{"compound": "Mg3V5B12", "space_group": "P-6m2", "method": "r2SCAN, from the Fermi surface", "mean free-carrier plasma frequency ωpl [eV]": 4.46}
{"compound": "Mo5AlSi9", "space_group": "I4", "system": "without spin polarization", "method": "r²SCAN", "mass density [g cm⁻³]": 6.22, "crystal binding energy relative to isolated atoms [eV per atom]": 5.37, "N(EF) [per eV per atom]": 0.313}
{"compound": "KNi2Cu2Sn2", "space_group": "R-3m", "method": "r²SCAN", "mass density [g cm⁻³]": 6.19, "energy relative to the most stable decomposition products [meV/atom]": 115, "crystal binding energy relative to isolated atoms [eV per atom]": 3.56, "N(EF) [per eV per atom]": 0.57}
{"compound": "LiCrGe2O6", "space_group": "Cm", "method": "r2SCAN+U", "volume per atom [A^3/atom]": 9.4, "experiment": "LiCrGe2O6 (P21/c): volume = 10.79 Å³/atom (295 K, diffraction)"}